Q: What does r²SCAN give for In substituting for Ti in AlB2-type TiB2 in P6/mmm (1 in 8)?
A: The unit-cell edge length a is 3.034 Å, the lattice parameter c is 3.325 Å, the ⟨d⟩ from the doped site to its 12 NNs is 2.475 Å and the ΔV_atom/V_atom is 3.808 %.

Q: What does rev-vdW-DF2 give for tetragonal intermetallic Ru6NiCu2Al5 in P4mm, No. 99 (remark: doubtful: it includes the strain energy of another functional's geometry)?
A: The heat of formation is -0.31 eV/atom.

Task: estimate the r²SCAN result for a Cl_{Te} center (next to 1 Ti and 2 Zr) in a sheet of ordered Zr0.75Ti0.25Te2 (1 in 24).
Answer: work function Φ 4.85 eV

Task: estimate the BLYP result for the (100) surface of Mg2Si in P4/nmm (4.1 Å film).
Answer: electronic density of states near the Fermi level (within about 0.2 eV) 0.077 states/eV per atom

Q: What does HSE06 give for the (110) surface of tetragonal intermetallic Ca4Au5In in P4/mmm, No. 123 (10.1 Å film) (remark: doubtful)?
A: The electronic density of states near the Fermi level (within about 0.2 eV) is 0.542 states/eV per atom.

Task: estimate the PBEsol result for a neutral V_{Si} center (site 2 of 7) in triclinic ordered Sn0.1Ge0.2Si0.7 in P1, No. 1 (30-atom cell, from the pure elements) (remark: doubtful).
Answer: E_form 2.00 eV

Task: estimate the r²SCAN result for a N_{O} center (next to 1 H and 1 P) in ferroelectric rubidium dihydrogen orthophosphate (1 in 16).
Answer: total spin moment m_s of the cell 1 μB and largest on-site spin moment 0.292 μB

Task: estimate the PBEsol result for the (100) surface of NbPtPd4 in Cmmm (5.9 Å film).
Answer: surface energy 2.25 J/m2

Task: estimate the r²SCAN result for Hg substituting for Cu in Cu2ZnSnS4 in I-42m (1 in 8).
Answer: calculated ε(lowest unoccupied) − ε(highest occupied) 0.000 eV

Task: estimate the optPBE-vdW result for a Cd_{Zn} center (12-fold site) in tetragonal barium zinc silicide (BaZn6Si2) in P4/mmm, No. 123 (1 in 24) (remark: doubtful: it includes the strain energy of another functional's geometry).
Answer: substitution energy 0.03 eV

Q: What does r²SCAN give for a N_{O} center (site 4 of 7) in orthorhombic magnesium zinc oxide (Mg4Zn3O7) in Imm2, No. 44 (2.86% N)?
A: The unit-cell edge length a is 3.002 Å, the b-axis length is 4.220 Å, the lattice parameter c is 20.99 Å, the ⟨d⟩ from the doped site to its 6 NNs is 2.108 Å and the ΔV_atom/V_atom is 0.136 %.

Task: estimate the optB88-vdW result for a Te_{S} center in NiAs-type niobium(II) sulfide (1 in 18) (remark: doubtful: it includes the strain energy of another functional's geometry).
Answer: substitution energy 2.55 eV

Task: estimate the r²SCAN result for Mn substituting for Pd in NbPd2 in Immm (5.56% Mn).
Answer: electronic density of states near the Fermi level (within about 0.4 eV) 0.626 states/eV per atom, spin polarization near the Fermi level -4.58 %, total spin moment m_s of the cell 3.895 μB and largest on-site spin moment 3.991 μB

Task: estimate the r²SCAN result for orthorhombic La4PSb2As in Cmmm, No. 65.
Answer: heat of formation -1.62 eV/atom

Q: What does GAM give for a Ca_{V} center (5-fold site) in triclinic divanadium pentoxide in P-1, No. 2 (1 in 8) (remark: doubtful: it includes the strain energy of another functional's geometry)?
A: The substitution energy is 4.53 eV.

Task: estimate the PBEsol result for La8Te3S9 in C2.
Answer: m_e* 0.74 mₑ

Task: estimate the PET-OMat-S (machine-learned potential) result for the (100) surface of ScRu2P2 in I4/mmm (6.0 Å film).
Answer: surface energy 1.92 J/m2

Task: estimate the PBEsol result for orthorhombic Sr4SiGeO8 in Cmmm, No. 65.
Answer: volume 12.4 A^3/atom

Task: estimate the optB88-vdW result for Ir substituting for W in WAl12 in Im-3 (1 in 4) (remark: doubtful).
Answer: electronic density of states near the Fermi level (within about 0.4 eV) 0.296 states/eV per atom

Task: estimate the PBEsol result for tetragonal intermetallic SrAu2ZnSn in I-4m2, No. 119.
Answer: electronic density of states near the Fermi level (within about 0.4 eV) 0.451 states/eV per atom

Task: estimate the PBEsol result for the (100) surface of orthorhombic strontium chromium manganese fluoride (SrCrMn2F8) in Cmmm, No. 65 (10.5 Å film) (remark: not the ground state).
Answer: electron affinity (EA) 3.45 eV

Task: estimate the r2SCAN+D3(BJ) result for an In_{Zn} center (site 3 of 4) in tetragonal ordered ZnS0.875Se0.125 in P-4m2, No. 115 (6.25% In) (remark: doubtful: the moment doesn't fit the electron count, so bands are partly filled on this k-mesh).
Answer: calculated largest E_g near the Fermi energy 1.747 eV and calculated ε(lowest unoccupied) − ε(highest occupied) 0.000 eV

Task: estimate the HSE06 result for the (010) surface of orthorhombic yttrium iridium silicide (YIrSi) in Pnma, No. 62 (8.4 Å film) (remark: doubtful: it includes the strain energy of another functional's geometry).
Answer: surface energy 1.84 J/m2

Q: What does PBEsol give for neutral antisite vanadium on the Ta sublattice (site 2 of 2) in rhombohedral titanium tantalum vanadium carbide (TiTa2VC3) in R3m, No. 160 (28-atom cell)?
A: The electronic density of states near the Fermi level (within about 0.4 eV) is 0.557 states/eV per atom.

Task: estimate the HSEsol result for the (010) surface of monoclinic magnesium beryllium selenide (MgBe2Se3) in Cc, No. 9 (17.3 Å film) (remark: doubtful: it includes the strain energy of another functional's geometry).
Answer: surface energy 0.54 J/m2

Q: What does r²SCAN give for a B_{Si} center (site 3 of 4) in monoclinic Ge5Si2 in Cm, No. 8 (1 in 12)?
A: The unit-cell edge length a is 6.815 Å, the b-axis length is 3.934 Å, the lattice parameter c is 22.57 Å, the ⟨d⟩ from the doped site to its 4 NNs is 2.131 Å and the ΔV_atom/V_atom is -2.065 %.

Task: estimate the PBEsol result for a neutral v_{Mg} center in monoclinic MgVSiO5 in Cc, No. 9 (32-atom cell).
Answer: total spin moment m_s of the cell 2 μB and largest on-site spin moment 0.626 μB

Task: estimate the HISS result for hexagonal intermetallic Sr5InGa5 in P-6m2, No. 187.
Answer: electronic density of states near the Fermi level (within about 0.4 eV) 0.457 states/eV per atom

Task: estimate the HSE06 result for triclinic K2Sb2STe2Se in P1, No. 1.
Answer: average distance between Te and its 2 nearest neighbours 2.949 Å

Q: What does r2SCAN+D3(BJ) give for WZ indium monoarsenide (remark: doubtful: it includes the strain energy of another functional's geometry)?
A: The heat of formation is -0.36 eV/atom.
As measured, InAs (F-43m) has a formation enthalpy of -59.99 kJ/mol, or -0.3109 eV/atom (298 K, tin solution calorimetry).

Task: estimate the optPBE-vdW result for a (110) thin film of intermetallic BaCd (about 9 Å thick, with Y for the outermost Ba).
Answer: work function Φ 3.55 eV

Task: estimate the LAK result for cubic YPo in Fm-3m, No. 225.
Answer: electronic density of states near the Fermi level (within about 0.4 eV) 0.724 states/eV per atom